Calculated properties

crystal	space group	case	method	remark	result	lab value
CsYZnS₃	No. 63	-	HSE	-	calculated direct band gap 3.72 eV	-
InAl2N3	Cm	-	r²SCAN+rVV10	-	shear modulus G 94 GPa; Young modulus 241 GPa	-
Ba₂₄Hf₅MoO₃₆	No. 147	-	r²SCAN	-	volume 18 Å³/atom	-
AgCuHgGeTe₄	No. 82	(110) facet	r²SCAN+rVV10	-	γ_surf 0.5 J/m^2	-
Heusler Rh₂MnSn	-	-	r²SCAN	-	average surface energy γ_avg of the Wulff particle 1.587 J/m^2; flatness of the Wulff polyhedron 1; particle elongation (Gibbs–Wulff construction) 1; equilibrium morphology sphericity 0.92; formation energy of a 5 nm nanoparticle -0.399 eV/atom	-
GeV₃O₉	No. 2	(001) facet, on: cation	r²SCAN+U	-	adsorption energy E_ads of CO on a surface metal or metalloid cation -0.22 eV; adsorption energy E_ads of H₂O on a surface metal or metalloid cation -0.64 eV; adsorption energy difference (CO minus H₂O) at a metal or metalloid cation site 0.42 eV	-
RbLaO₂	No. 166	-	r²SCAN	-	formation energy -2.8 eV/atom	-
Y₄C₅	No. 55	-	r²SCAN+rVV10	-	formation energy -0.5 eV/atom	-
Fe₂TiO₅	No. 63	-	HSE	-	calculated direct band gap 3.56 eV; ρ 4.39 g/cm3; E_hull (compound itself excluded from the hull) 16 meV/atom	density = 4.4 g/cm³ (pseudobrookite); Fe2TiO5 (alloy, Cmcm): smallest direct gap = 2.16 eV (diffuse reflectance)
NdGa3(BO3)4	R32	-	HSE	without spin-orbit coupling	smallest vertical energy difference, up to 5 eV, between the electron band and the next band near the conduction band edge in HSE06 0.65 eV	-
Ag₂₄OS₇F₈	No. 146	start: HSE06	G0W0@HSE06	-	minimum direct G0W0 band gap (HSE06 starting point) 1.56 eV; excess of the smallest direct quasiparticle bandgap over the fundamental one in one-shot GW from HSE06 0.17 eV	-
sulphotsumoite (Bi₃Te₂S)	-	-	HSE06 with spin-orbit coupling	-	Rashba contribution to the spin texture at the conduction band edge (HSE06) 0.00 %; valley splitting at the valence band maximum (HSE06) 0.000 meV; offset of the smallest direct gap above the band gap from the HSE06 hybrid functional with spin-orbit interaction 0.01 eV	-
Ba₂Si	No. 62	(210) facet	r²SCAN	-	γ_surf 0.6 J/m^2	-
Mn₂VGa	No. 225	(110) facet	r²SCAN	-	ΔE_ads of undissociated NH₃ at the r²SCAN level -1.01 eV	-
SrAu₄Cd₂	No. 139	(312) facet	r²SCAN	-	WF 4.0 eV	-
Ti2Ga3	P4/m	-	r²SCAN	-	volume 15 Å³/atom	volume = 15.84 Å³/atom (diffraction)
NaLuTi2O6	Pmn21	-	G0W0 with spin-orbit coupling	-	calculated band gap Eg 4.4 eV	-
SiTe	No. 36	-	r²SCAN+D4	-	E_exf 15.8 meV Å⁻²	-
Sc₂GeO₅	No. 15	Sr_{Sc}	the study of a defect (r²SCAN, against HSE06's band edges, with one trapped carrier's self-interaction removed)	-	E_f(defect) at EF = (EV + EC)/2 for the most favorable chemical potentials 1.59 eV	-
tellurobismuthite (Bi₂Te₃)	-	-	r²SCAN	-	incompressibility 20 GPa	bulk modulus = 32.5 GPa (alpha, rhombohedral tetradymite)
alpha-MoSi₂	No. 139	(001) facet	RPBE	on (001), next to Mo and Si	DFT-RPBE N₂ dissociation barrier starting from the gas-phase molecule 1.33 eV; RPBE dissociative adsorption energy of N₂ (adjacent fragments) -1.21 eV	-
MgGa₂Al	No. 62	-	r²SCAN+rVV10	-	incompressibility 67 GPa	-
Be₂SnSiAs₄	No. 82	-	HISS	-	band gap calculated with HISS 1.58 eV; offset of the lowest direct gap above the band gap calculated with HISS 0.37 eV	-
ZrTi₄N₆	No. 63	-	r²SCAN	-	particle elongation (Gibbs–Wulff construction) 1.08; flatness of the Wulff polyhedron 1.01; dominant facet family's share of the equilibrium crystal shape (ECS) area 35 %; average surface energy γ_avg of the Wulff particle 1.73 J/m^2; formation energy of a 5 nm nanoparticle -1.683 eV/atom	-